Computed values

Calculations on Sc3Zr5 intermetallic in Pmm2, No. 25 with r2SCAN meta-GGA yield a volume of 23.9 Å³ per atom.
Calculations on TiTa2Pt in P42/mmc with r2SCAN meta-GGA yield a volume of 16.8 Å³ per atom.
With r2SCAN meta-GGA, we obtain for the barium magnesium gold silicide BaMg2AuSi in I4mm, No. 107 a volume of 24.5 Å³ per atom.
With r2SCAN meta-GGA, we obtain for the strontium copper tungsten oxide SrCuW2O8 in P-1, No. 2 a volume of 13.6 Å³ per atom.
Calculations on the lithium platinum oxide Li4Pt3O8 in R-3m, No. 166 with r2SCAN meta-GGA yield a volume of 10.6 Å³ per atom.
With r2SCAN meta-GGA, we obtain for K2O7P2Sr in P2_1/c, No. 14 a volume of 15.4 Å³ per atom. In the lab, K2O7P2Sr (P21/c) shows a volume of 15.45 Å³/atom (diffraction).
With r2SCAN meta-GGA, we obtain for CaPd9Sb2 in P4/mmm a volume of 16.5 Å³ per atom.
Calculations on Br12Ge5Sr in C2/m, No. 12 with r2SCAN+rVV10 yield a volume of 30.3 Å³ per atom.
With r2SCAN meta-GGA, we obtain for YRhZn3 intermetallic in P2_1/m, No. 11 a volume of 16.9 Å³ per atom.
Calculations on the thallium copper plutonium selenide Tl2Cu2PuSe4 in C2/m, No. 12 with r2SCAN+rVV10 yield a volume of 24.3 Å³ per atom.
With r2SCAN meta-GGA, we obtain for the sodium thallium titanium fluoride NaTlTiF6 in P312, No. 149 a volume of 17.6 Å³ per atom.
With r2SCAN+U, we obtain for the cesium strontium plutonium oxide Cs2SrPu2O7 in Aem2, No. 39 a volume of 18.4 Å³ per atom.
Calculations on Zn3Al2 intermetallic in R-3m, No. 166 with r2SCAN meta-GGA yield a volume of 15.1 Å³ per atom.
With r2SCAN meta-GGA, we obtain for the protactinium neptunium nitride Pa5NpN6 in C2/m, No. 12 a volume of 15.1 Å³ per atom.
Calculations on Br6FLi4Mo in F-43m, No. 216 with r2SCAN+U+rVV10 yield a volume of 25.8 Å³ per atom.
With r2SCAN+rVV10, we obtain for the europium tin iodide EuSnI4 in C2/m, No. 12 a volume of 42.1 Å³ per atom.
With r2SCAN meta-GGA, we obtain for NiAgAs2 in P-3m1 a volume of 17.1 Å³ per atom.
Calculations on La2AuSn2 intermetallic in C2/m, No. 12 with r2SCAN meta-GGA yield a volume of 28.3 Å³ per atom.
Calculations on AsCS2Y4 in I4/mmm, No. 139 with r2SCAN meta-GGA yield a volume of 21.0 Å³ per atom.
With r2SCAN+rVV10, we obtain for PSeCl in C2/m a volume of 26.4 Å³ per atom.
With r2SCAN meta-GGA, we obtain for BaZnF4 (barium zinc fluoride) in I4/mcm, No. 140 a volume of 16.5 Å³ per atom. In the lab, BaZnF4 (Cmc21) shows a volume of 14.79 Å³/atom (10 K, diffraction).
With r2SCAN+rVV10, we obtain for C12H13ClN2OS in P-1, No. 2 a volume of 9.9 Å³ per atom.
With r2SCAN+U, we obtain for the lithium manganese iron oxide Li4MnFeO6 in C2, No. 5 a volume of 8.4 Å³ per atom.
Calculations on ZrNi2Al5 intermetallic in I4/mmm, No. 139 with r2SCAN meta-GGA yield a volume of 14.5 Å³ per atom.